Q: What does LDA give for PtPdNi2Si4 (Pm)?
A: The DOS within ~0.2 eV of EF is 0.317 states/eV per atom.

Task: estimate the PET-MAD-S 1.6 (machine-learned potential) result for Zr6CN5 (C2/m) (+0.5% (010) biaxial strain).
Answer: average volume per atom 12.4 Å^3/atom

Task: estimate the LDA result for ZrHfO4 (Pnc2).
Answer: electron effective mass 1.22 m_e

Q: What does MEAM (force field) give for rock-salt titanium carbide (Fm-3m) (uniaxial strain ε = -1% along [001])?
A: The average volume per atom is 10.7 Å^3/atom.
Measurements on unstrained TiC (Fm-3m) find a volume of 10.13 Å³/atom (diffraction).

Q: What does optB88-vdW give for TaWMo2Se8 (Pmm2) (+1.2% (010) biaxial strain) (remark: doubtful)?
A: The DOS within ~0.4 eV of EF is 0.266 states/eV per atom.

Task: estimate the PBEsol result for AuAg8In2Sb (Amm2).
Answer: DOS within ~0.4 eV of EF 0.314 states/eV per atom

Task: estimate the PBE result for FeNi3B3 (Cc) (+0.8% (001) biaxial strain).
Answer: average volume per atom 8.6 Å^3/atom

Q: What does PBEsol give for cubic hafnium oxide (remark: doubtful: two programs disagree under PBEsol)?
A: The static dielectric constant is 36.7.
When it is measured, the static permittivity is 22 (single crystal, 298 K, stabilized with 15% yttria).

Q: What does r2SCAN give for SnSi3C4 (P-43m) (uniaxial strain ε = -2.4% along [111])?
A: The strain energy is 9.969 meV/atom and the applied uniaxial stress (σ > 0 for tension) is -11.44 GPa.

Task: estimate the MACE-MPA-0 (machine-learned potential) result for KSb2 (Fd-3m) (on the lattice of KBi2).
Answer: polycrystalline P-wave velocity 2.495 km/s, isotropic aggregate VS 1.262 km/s and Debye temperature derived from elastic moduli 126.6 K

Q: What does PET-OMat-S (machine-learned potential) give for PdPt2Te3 (Cmc21) (-2% (001) biaxial strain)?
A: The strain energy is 7.337 meV/atom and the direction-averaged in-plane stress σip (positive for tension) is -2.570 GPa.

Task: estimate the PBE+U result for Bi2FeNiO6 (R3).
Answer: magnetization M 0.20 μ_B/atom

Q: What does r2SCAN+rVV10 give for 4H-zinc sulfide (P63mc) (remark: doubtful: it includes the strain energy of another functional's geometry)?
A: The formation energy is -1.01 eV atom⁻¹.
Experimentally, ZnS (phase not stated) has a formation enthalpy of -206 kJ/mol, or -1.07 eV/atom (298 K).

Task: estimate the PBE result for GeTaCSn (Pmm2) (P = 10 GPa).
Answer: DOS within ~0.2 eV of EF 0.462 states/eV per atom

Task: estimate the SevenNet-0 (machine-learned potential) result for erbium niobate (I-4m2) (+3% (001) biaxial strain).
Answer: average volume per atom 15.3 Å^3/atom

Task: estimate the MACE-MPA-0 (machine-learned potential) result for YScMn2O6 (P-3m1) (remark: not the ground state).
Answer: elastic stiffness constant C44 99.32 GPa

Task: estimate the PBEsol result for 4H-silicon carbide (P63mc) (P = 3 GPa).
Answer: average volume per atom 10.2 Å^3/atom
In experiments on SiC (R3m) at ambient pressure, the volume is 10.36 Å³/atom (diffraction).

Task: estimate the PET-OMAD-S (machine-learned potential) result for Ru2IrAg (Pmm2) (+1% (001) biaxial strain).
Answer: average volume per atom 14.4 Å^3/atom

Task: estimate the PET-OMAD-S (machine-learned potential) result for Pt6SbP (I4mm).
Answer: softest optical mode frequency at q = 0 (negative if unstable) -62.94 cm^-1

Q: What does rev-vdW-DF2 give for Sn3CdO4 (Cm) (in the unit cell of Sn3GeO4)?
A: The calculated lowest direct bandgap is 1.081 eV.

Task: estimate the PBE result for WTiO4 (Cmmm) (+3.6% shear deformation between [100] and [010]).
Answer: DOS within ~0.2 eV of EF 0.629 states/eV per atom, strain energy 2.181 meV/atom and τ 1.770 GPa

Task: estimate the PBE+D3(BJ) result for AlSn (P-6m2).
Answer: average volume per atom 24.3 Å^3/atom

Q: What does PBE+U give for FeCoV2O6 (P-1)?
A: The magnetization M is 0.10 μ_B/atom.

Task: estimate the PET-OMat-S (machine-learned potential) result for alumina (Pna21).
Answer: average volume per atom 9.3 Å^3/atom
As measured, it has a volume of 8.97 Å³/atom (diffraction).